Nb4VCrC2N4 (space group Cm), +3% biaxial strain in the (100) plane, other dimensions held; r²SCAN; nearest-neighbor distance averaged over all atoms: 2.204 Å; shortest center-to-vertex distance in the Cr coordination polyhedron: 2.146 Å; first-shell Cr bond distance (max.): 2.225 Å
Ag₂Ga₂S₃Te (space group C2, No. 5); PET-OMat-S (machine-learned potential); Voigt–Reuss–Hill shear modulus: 14.50 GPa; Hill-averaged Young's modulus: 39.78 GPa; Poisson's ratio νH in the Hill approximation: 0.371; aggregate compressional wave velocity VP: 3.782 km s⁻¹; S-wave velocity of the polycrystalline material: 1.711 km s⁻¹; Debye temperature from elastic wave velocities: 198.4 K
In3AlN4 (space group Amm2); PET-OMat-S+D3(BJ) (machine-learned potential); V/N: 14.3 A^3/atom
Ag₂ZnSiS₂Se₂ (space group Fmm2, No. 42); HSE12; conduction-band effective mass: 0.19 m_e
In₂BiSbS₆ (space group Pmn2₁, No. 31); GGA-PBEsol; formation enthalpy: -0.48 eV/atom
LuHfZr₂N (space group P4/mmm, No. 123); GGA-PBEsol; N(E) within ~0.2 eV of EF: 0.908 states/eV per atom; Voigt–Reuss–Hill shear modulus: 69.29 GPa; Hill-averaged Young's modulus: 176.3 GPa; elastic stiffness constant C11: 194.7 GPa; elastic stiffness constant C12: 90.01 GPa; elastic stiffness constant C13: 93.54 GPa
LaPtSi (space group I4₁md, No. 109), (001) in-plane biaxial strain of -1.5%; HSE12; N(E) within ~0.2 eV of EF: 0.409 states/eV per atom; average in-plane stress (σxx + σyy)/2 (tensile > 0): -2.458 GPa
MgZnO2 (space group Pmc21); r2SCAN+D3(BJ)-ATM; V/N: 11.7 A^3/atom
Zn₂SSe (space group I4̄2d, No. 122), (110) in-plane biaxial strain of -1%; r²SCAN; strain-induced change in total energy: 1.788 meV per atom; average in-plane stress (σxx + σyy)/2 (tensile > 0): -1.368 GPa
calcium oxide (CaO), +3% axial strain along [110] at fixed cross-section; rigid-ion Morse (force field); strain-induced change in total energy: 7.258 meV per atom; tension-positive uniaxial stress: 5.502 GPa
C54-titanium disilicide, -1.2% uniaxial deformation along [001]; SCAN+rVV10 (remark: doubtful); strain-induced change in total energy: 2.205 meV per atom
VGeO4 (space group I-4); r²SCAN; maximum local spin moment: 0.798 Bohr magnetons
Ba₃Hf₂TiO₉ (space group P3̄m1, No. 164); r²SCAN; conduction-band effective mass: 0.77 m_e
Ag2NiCu (space group P4/mmm); GGA-PBEsol; formation enthalpy: 0.18 eV/atom
C14 Be₂W; r²SCAN; V/N: 10.4 A^3/atom
GeSb₂Se₄ (space group R3̄m, No. 166), at p = 1.5 GPa; rVV10; lowest ω_opt(Γ) (< 0 if imaginary): 28.04 1/cm
Mg₃SnTe₄ (space group I4̄2m, No. 121); PET-OMAD-S (machine-learned potential); elastic stiffness constant C11: 43.25 GPa; elastic stiffness constant C12: 31.73 GPa; elastic stiffness constant C13: 29.26 GPa; elastic stiffness constant C33: 39.75 GPa; elastic stiffness constant C44: -0.97 GPa
TiMoWAl (space group P4mm); GGA-PBEsol; elastic stiffness constant C13: 143.4 GPa; elastic stiffness constant C33: 247.7 GPa; elastic stiffness constant C44: 116.5 GPa; Drude plasma energy ħω_p averaged over directions: 3.192 eV; unscreened plasma energy in the basal plane: 3.575 eV; c-axis Drude plasma frequency: 2.237 eV
KLiTlSb (space group R3m); AM05; bulk elastic modulus: 16 GPa
Mg₂CdHg₄S₇ (space group R3m, No. 160); r2SCAN+SOC (remark: doubtful: it includes the strain energy of another functional's geometry); formation enthalpy: -0.73 eV/atom
IrPt3 (space group I4/mmm); SOGGA; formation enthalpy: 0.07 eV/atom
Sb₃GaSe₄Te₂ (space group Cm, No. 8); PET-OMAD-S+D3(BJ) (machine-learned potential) (remark: doubtful: this method may have relaxed the cell to another structure than the given one); V/N: 25.0 A^3/atom
MnNi₇ (space group Fm3̄m, No. 225); HSE; formation enthalpy: -0.13 eV/atom
silver aluminate (AgAlO₂) (space group P6₃/mmc, No. 194), +3% axial strain along [0001] at fixed cross-section; GGA-PBEsol (remark: without LO-TO splitting); ω_max(Γ): 751 1/cm; vs measured: unstrained AgAlO2 (3-layer polytype, R-3m): highest zone-centre phonon 711 cm⁻¹ (powder, Raman)
BaCaAuGa (space group R3m, No. 160); TM (remark: doubtful: it includes the strain energy of another functional's geometry); formation enthalpy: -0.44 eV/atom
Ba2SbZnN (space group P4/mmm); GGA-PBEsol; elastic stiffness constant C33: 99.19 GPa; elastic stiffness constant C44: 25.01 GPa; Poisson's ratio νH in the Hill approximation: 0.255; aggregate compressional wave velocity VP: 3.717 km s⁻¹; S-wave velocity of the polycrystalline material: 2.131 km s⁻¹; Debye temperature from elastic wave velocities: 233.6 K
CaMg₂Se₂S (space group Imm2, No. 44); GGA-PBEsol; V/N: 21.0 A^3/atom
Al2InP3 (space group P6322); PET-OMat-S (machine-learned potential); highest zone-center phonon frequency of the computed cell: 337.8 1/cm; mixing energy relative to AlP and InP in the P63/mmc structure: 71.27 meV per atom
SrGeP₂O₈ (space group C2/m, No. 12), +0.5% uniaxial deformation along [010]; r²SCAN; lowest ω_opt(Γ) (< 0 if imaginary): 57.17 1/cm; relative permittivity εr (electronic contribution, averaged over directions): 2.807; mean long-wavelength refractive index: 1.675
Ga₄NP₂Sb (space group P3m1, No. 156), -2% uniaxial deformation along [11̄00]; HSE; V/N: 19.7 A^3/atom
Pb₃Sn₃S₄Se₂ (space group P3m1, No. 156), +1% uniaxial deformation along [0001]; GGA-PBEsol; strain-induced change in total energy: 0.405 meV per atom; tension-positive uniaxial stress: 0.515 GPa
PtPdAgSi (space group P4mm); GGA-PBEsol; Debye temperature from elastic wave velocities: 267.1 K